Simulation summary

Mn2Ni8Ga4AlSi in R-3m by Meep, on r²SCAN → dense L/S contrast of the mask 96.0 %, mask-induced best-focus difference between two pitches 5.5 nm
AlGe<sub>8</sub>Sb in Pmn2<sub>1</sub> by r²SCAN+rVV10 → bulk modulus 68 GPa
Nb<sub>2</sub>TiO in C2 by r²SCAN+rVV10 → ρ<sub>calc</sub> 7.30 g/cm3, E<sub>coh</sub> 6.71 eV/atom, Fermi-level density of states 0.738 per eV per atom
beryllium phosphide (Be<sub>3</sub>P<sub>2</sub>) in Ibam by HSE06 with spin-orbit coupling where it matters, at 300 K → density of states effective mass of holes calculated with the HSE06 hybrid functional 0.25 m₀
monoclinic K2CdSnTeSeS2 in Cm by r²SCANh → V/N 29.2 Å³/atom
Hg<sub>3</sub>Mg<sub>3</sub>Rb<sub>4</sub>Te<sub>8</sub> in C2 by r²SCAN+rVV10 → formation energy per atom -0.88 eV/atom
Pr<sub>4</sub>Na<sub>5</sub>Ge<sub>4</sub>O<sub>16</sub>F in I-4 by r2SCAN meta-GGA (remark: 4f levels left out) → calculated E<sub>gap</sub> 4.55 eV
ReMo<sub>3</sub>K<sub>2</sub>O<sub>12</sub> in Fmmm by DFT (PBEsol) → electron-phonon resistivity at 300 K along the direction of highest conductivity 10.61 μΩ-cm, maximum-to-minimum directional resistivity ratio 1.02, Ziman resistivity ρ<sub>e</sub>-ph at T = 77 K 0.56 μΩ-cm, phonon-limited (1/ρ)(dρ/dT) at T = 300 K 0.513 % per K, electron mean free time in the Drude model at 300 K 19.0 fs, plasma frequency (PBEsol) 4.91 eV
PaGeTe in P4/nmm by r²SCAN+D4 → V/N 25.3 Å³/atom
zincospiroffite (Zn<sub>2</sub>Te<sub>3</sub>O<sub>8</sub>) by HSE06 hybrid DFT → calculated E<sub>gap</sub> 4.75 eV [measured: band gap = 3.75 eV (single crystal, optical absorption)]
In<sub>2</sub>Cu<sub>2</sub>O<sub>5</sub> in Pna2<sub>1</sub> by r²SCAN+U with the gap of HSE06, with independent particles → film k at 365 nm 0.15, 365 nm refractive index (RI) of the film 2.48
Ga<sub>2</sub>Tb<sub>4</sub>O<sub>9</sub>(101) slab in P2<sub>1</sub>/c by r2SCAN meta-GGA → specific surface energy 0.94 J/m2
In<sub>3</sub>AgSb<sub>2</sub>Te<sub>2</sub> in P-4m2 by r²SCAN+rVV10 → formation energy per atom -0.26 eV/atom
triclinic SbNOF6 in P-1 by r²SCAN+rVV10 → V/N 13.3 Å³/atom
Pt<sub>3</sub>MoSb<sub>12</sub> in R-3 by r²SCAN+rVV10 → formation energy per atom -0.25 eV/atom
MgBaSiS<sub>4</sub> in Ama2 by r2SCAN meta-GGA → V/N 25.8 Å³/atom